Computed values

- Mg2PtPd (P4/mmm): MACE-MPA-0 (machine-learned potential) (remark: doubtful: it relaxed to a cell whose proportions differ from the given one's by over 8%) frequency of the lowest Γ-point optical mode (negative values denote imaginary frequencies) 96.78 cm^-1
- SrMgSbH (P3m1): PBEsol on HSE06 bands + SOC spherically averaged electron mobility μn (300 K) 124.5 cm²/(V s), μe,ab (300 K) 146.9 cm²/(V s), μn (∥ c, T = 300 K) 79.75 cm²/(V s), directionally averaged hole mobility at 300 K 71.49 cm²/(V s), hole drift mobility μp (⊥ c, T = 300 K) 85.79 cm²/(V s), hole mobility along the c axis at 300 K 42.90 cm²/(V s)
- magnesium nitride (P63/mmc), +3% (0001) biaxial strain: PET-MAD-S 1.6 (machine-learned potential) E(ε) − E(0) 19.49 meV per atom, avg. in-plane stress (+ = tension) 7.743 GPa
- YAuCu (I4mm): optB88-vdW N(E) within ~0.2 eV of EF 0.391 states/eV per atom, average band velocity magnitude at EF 6.090 10⁵ m/s
- AlGaSe5 (I-4), at 2 GPa: MS0 volume 23.9 Å³/atom
- CdAl4As4S (R3m): HSE calculated band gap 2.27 eV
- Ba2Ca2GaSn (P-1): GGA-PBEsol speed of sound (longitudinal, polycrystalline) 3.000 km s⁻¹, aggregate shear-wave velocity VS 1.705 km s⁻¹, Debye temperature from elastic constants 171.6 K
- SnHg4Se4Te (R3m): HISS calculated band gap 0.00 eV
- SrCd3O4 (Pm-3m), on the lattice of Cd3HgO4: GGA-PBEsol calculated band gap 0.00 eV
- Ga5Al2PAs6 (R3m): GGA-PBEsol volume 22.3 Å³/atom
- HfTaNb2N4 (P4mm): HSE N(E) within ~0.2 eV of EF 0.336 states/eV per atom
- infinite-layer CaCuO2, +1% (100) biaxial strain: HSE (remark: without LO-TO splitting) maximum zone-center phonon frequency (no LO-TO splitting) 616 cm^-1 [lab value: CaCuO2 (infinite-layer, P4/mmm): highest zone-centre phonon 573 cm⁻¹ (film, 300 K, infrared reflectivity)]
- Ca3MgAsSe2Cl (Immm): PET-OMAD-S (machine-learned potential) compression modulus 48 GPa
- Au4AgIn (C2/m): r²SCAN electrical resistivity at 300 K 8.3 μΩ cm
- BaRhAsO6 (P312), same cell size and shape as BaRhSbO6: HSE max. atomic spin moment ms 1.045 μ_B
- TaTiW6 (P4/mmm): mBEEF formation energy per atom -0.09 eV/atom
- Ru2NiAl3 (P4/mmm), on the lattice of Ru2RhAl3: r²SCAN calculated band gap 0.00 eV
- RbWF6 (R-3): HSE (remark: doubtful: the cells may be in different spin or electronic states, so their differences needn't come from the stated change) calculated band gap 0.00 eV
- ordered Al0.5Ga0.5Sb0.25As0.75 (Pmm2): PET-OMat-S (machine-learned potential) Voigt–Reuss–Hill shear modulus 35.53 GPa, VRH Young's modulus 88.55 GPa, Poisson's ratio νH in the Hill approximation 0.246, empirically estimated Vickers hardness 5.365 GPa, speed of sound (longitudinal, polycrystalline) 4.873 km s⁻¹, aggregate shear-wave velocity VS 2.828 km s⁻¹
- K3PSe3S (Cm): r²SCAN volume 31.2 Å³/atom
- ScGe (Cmcm), -0.8% biaxial strain in the (001) plane: r²SCAN volume 18.8 Å³/atom
- RaTiO3 (Pm-3m): PET-MAD-S 1.6 (machine-learned potential) (remark: without LO-TO splitting) maximum zone-center phonon frequency (no LO-TO splitting) 414 cm^-1
- PbGe4SSe4 (R3m): HSE electron effective mass 0.24 m_0
- InAl5P4As2 (P3m1): GGA-PBEsol frequency of the lowest Γ-point optical mode (negative values denote imaginary frequencies) 38.14 cm^-1
- indium sulfide (C2/m): r²SCAN static εr 25.8 [lab value: In2S3 (I41/amd): static permittivity 13.5]
- ordered Mg0.5Cd0.25Zn0.25O (P-4m2), P = 6 GPa: r²SCAN ΔV/V -4.208 %
- TiNbGeC (P63mc): SG4 formation energy per atom -0.80 eV/atom
- YRu2Ga2B (P4/mmm): GGA-PBEsol formation energy per atom -0.61 eV/atom
- Mg2CdO3 (P-3m1): GGA-PBEsol elastic stiffness c33 301.7 GPa, elastic stiffness c44 72.94 GPa, Poisson's ratio νH in the Hill approximation 0.269, speed of sound (longitudinal, polycrystalline) 6.950 km s⁻¹, aggregate shear-wave velocity VS 3.908 km s⁻¹, Debye temperature from elastic constants 589.9 K
- MgZn3Hg2S5Se (Cm): LAK (remark: doubtful: it includes the strain energy of another functional's geometry) formation energy referenced to the Cm phases of MgZn5S5Se and MgHg5S5Se 18.53 meV per atom
- ordered Mg0.25Zn0.75Se (P-43m): MACE-MPA-0+D3(BJ) (machine-learned potential) formation energy per atom -0.82 eV/atom
- BePb3Sn2Te6 (C2/m): PET-OMAD-S (machine-learned potential) (remark: without LO-TO splitting) maximum zone-center phonon frequency (no LO-TO splitting) 479 cm^-1